DFT results

crystal & space group & case & expt. & functional & result \\
\hline
Ga5P2As2Sb & I-4m2 & (100) surface, 4.0 Å film & - & DFT-PBE & ionization potential 4.61 eV \\
rock-salt ScN & Fm-3m & - & volume = 10.94 Å³/atom (diffraction) & DFT-PBE & volume 11.5 Å³/atom \\